Computed values

With GGA-PBEsol, we obtain for Ni3VSe4 [P-43m] a volume per atom of 18.9 Å3/atom.
With PET-MAD-S 1.6 (machine-learned potential), we obtain for SrRaSTe [R3m] (uniaxial [0001] strain of +3%) a volume per atom of 36.8 Å3/atom.
With GGA-PBEsol, we obtain for Zn2MgS3 [Pmn2_1] a volume per atom of 20.3 Å3/atom.
With GGA-PBEsol, we obtain for AgMo [Amm2] a volume per atom of 16.1 Å3/atom.
In the lab, unstrained HgS (F-43m) shows a volume of 25.05 Å³/atom (diffraction). With PET-OMAD-S+D3(BJ) (machine-learned potential), we obtain for beta-HgS [F-43m] (+3% biaxial strain in the (001) plane) a volume per atom of 24.7 Å3/atom.
Calculations on In5N2PAs2 [R3m] with LDA yield a volume per atom of 21.7 Å3/atom.
As measured, CrCaF6 (R-3) has a volume of 14.54 Å³/atom (diffraction). With GGA-PBEsol, we obtain for CrCaF6 [R-3m] a volume per atom of 11.5 Å3/atom.
Calculations on ZnCaO2 [P-4m2] with LDA yield a volume per atom of 12.2 Å3/atom.
Calculations on ordered MgSe0.5Te0.5 [P3m1] (at 1.5 GPa) with revPBE0 yield a volume per atom of 29.3 Å3/atom.
With GGA-PBEsol, we obtain for Cr4MnCaSe8 [F-43m] (uniaxial [111] strain of +1%) a volume per atom of 22.1 Å3/atom.
With AM05, we obtain for NbTaV [I4mm] a volume per atom of 16.1 Å3/atom.
Calculations on ZrSn2Se5Te [Cm] with vdW-DF-cx yield a volume per atom of 27.0 Å3/atom.
With PET-OMAD-S (machine-learned potential), we obtain for SnCd2Se2S2 [Fmm2] a volume per atom of 27.2 Å3/atom.
With r²SCAN, we obtain for Rb2ZrCl2Br4 [C2/m] (+1% uniaxial strain along [010]) a volume per atom of 32.9 Å3/atom.
With r²SCAN, we obtain for La2MgN2 [Fmmm] a volume per atom of 19.5 Å3/atom.
With PET-OMAD-S (machine-learned potential), we obtain for Mg3AsCl3 [Pm-3m] a volume per atom of 20.7 Å3/atom.
With r²SCAN, we obtain for SnInAgTi [Pmmm] a volume per atom of 19.6 Å3/atom.
With LDA, we obtain for BeBaPH [P3m1] a volume per atom of 16.4 Å3/atom.
Calculations on Al2InBP4 [R3m] with GGA-PBEsol yield a volume per atom of 19.3 Å3/atom.
Measurements on unstrained GaAs (F-43m) find a volume of 22.59 Å³/atom (diffraction). Calculations on wurtzite GaAs [P6_3mc] (biaxially strained by +3% in the (11-20) plane) with LDA yield a volume per atom of 23.0 Å3/atom.
Calculations on SnCuZr [P6_3mc] with r2SCAN-L yield a volume per atom of 19.0 Å3/atom.
As measured, BaCu2O2 (I41/amd) at ambient pressure has a volume of 16.48 Å³/atom (diffraction). Calculations on BaCu2O2 [I41/amd] (at 9 GPa) with PET-MAD-S 1.6 (machine-learned potential) yield a volume per atom of 14.9 Å3/atom.
Calculations on Rh4TiMg3 [R-3m] with PET-MAD-S 1.6 (machine-learned potential) yield a volume per atom of 14.5 Å3/atom.
With r2SCAN+SOC, we obtain for SrAg2Au [R3m] a volume per atom of 24.6 Å3/atom.